Simulation summary

| compound | space group | case | method | remark | computed band gap [eV] | experiment |
|---|---|---|---|---|---|---|
| RbKNiF6 | F-43m | - | HSEsol | - | 4.34 | - |
| hexagonal Sc4CdPb | P-6m2 | - | GGA-PBEsol | - | 0.00 | - |
| monoclinic Ag4AlIn3Te8 | C2 | - | r²SCAN | - | 0.77 | - |
| Ga3AsSb2 | P3m1 | (11-20) surface, 8.5 Å film | PBE+D3 | - | 0.69 | - |
| rhombohedral PbSnSTe (11-20) | R3m | 6.5 Å film | GGA-PBEsol | - | 0.34 | - |
| trigonal MgNi2O3 (10-10) | P-3m1 | 7.7 Å film | GGA-PBEsol | doubtful | 0.00 | - |
| monoclinic SnPtSe4 | C2/m | - | vdW-DF | doubtful: the k-points may have missed a band edge, or a crossing of bands | 0.57 | - |
| CuPt-ordered GaAlAs2 | R3m | (11-20) surface, 6.0 Å film | HSE | - | 0.80 | - |
| MoPb2 | P6422 | (0001) surface, 7.6 Å film | HSE | - | 0.00 | - |
| Si3GeO8 | C2 | - | GGA-PBE | - | 4.85 | - |
| orthorhombic Na2LiN3O6 (010) | Imm2 | 5.1 Å film | HSE06@PBE | - | 4.41 | - |
| Ga2PSb | C2 | - | PBE0 | - | 1.26 | - |
| tetragonal ordered Sn0.5Si0.5O2 | I-4 | - | HSE06@PBE | - | 5.06 | - |
| tetragonal CaCdF4 | P4/mmm | - | revPBE+D3(BJ) | - | 4.19 | - |
| monoclinic wolframite ScNbO4 | - | - | PBEsol0 | - | 5.80 | band gap 4.8 eV (monoclinic wolframite-type, powder, UV-vis diffuse reflectance) |
| monoclinic SnGeS2Se2 | Pm | - | LDA | - | 0.20 | - |
| K3AuO | Pm-3m | - | HSE06+D3(BJ) | - | 1.47 | - |
| Na2ZnHfO4 | C2/m | (010) surface, 4.7 Å film | r²SCAN | - | 1.61 | - |
| cubic AgI (110) | Fm-3m | 12.7 Å film | PBE0@PBE | - | 2.59 | bulk AgI (phase not stated): band gap 2.8 eV (direct) |
| AgBiO2 | R-3m | - | HSE | - | 1.89 | - |
| trigonal Mg2ZnO3 (10-10) | P-3m1 | 10.4 Å film | TPSS | - | 0.19 | - |
| diamond (C) | - | - | HSE | - | 5.31 | band gap 5.4 eV (diamond, 0 K) |
| tetragonal TiCrN2 (110) | P4/mmm | 8.3 Å film | r²SCAN | - | 0.00 | - |
| trigonal CdZn2Te3 (11-20) | P3m1 | 4.5 Å film | HSE06@PBE | - | 2.90 | - |
| orthorhombic NbW2 | Fmmm | - | PBE+SOC | - | 0.00 | - |
| monoclinic Hf4PtCd (100) | C2/m | 17.3 Å film | GGA-PBE | - | 0.00 | - |
| monoclinic SnPtS4 | P2/m | free-standing 2D crystal, 2 layers | HSE06@PBE | - | 2.02 | - |
| monoclinic BiSbSeTe2 | P2_1/m | - | HSE06@PBE | - | 0.43 | - |
| ZrNBr | Pmmn | - | HSE06@PBE | - | 3.11 | - |
| monoclinic HfSi2N4 | Cc | - | GGA-PBEsol | - | 1.86 | - |
| cubic ScN | - | - | r²SCAN | - | 0.34 | band gap 1.2 eV (rock salt, ARPES) |
| tetragonal ordered Hf0.5Zr0.5C (100) | P4/nmm | 4.9 Å film | GGA-PBEsol | - | 0.00 | - |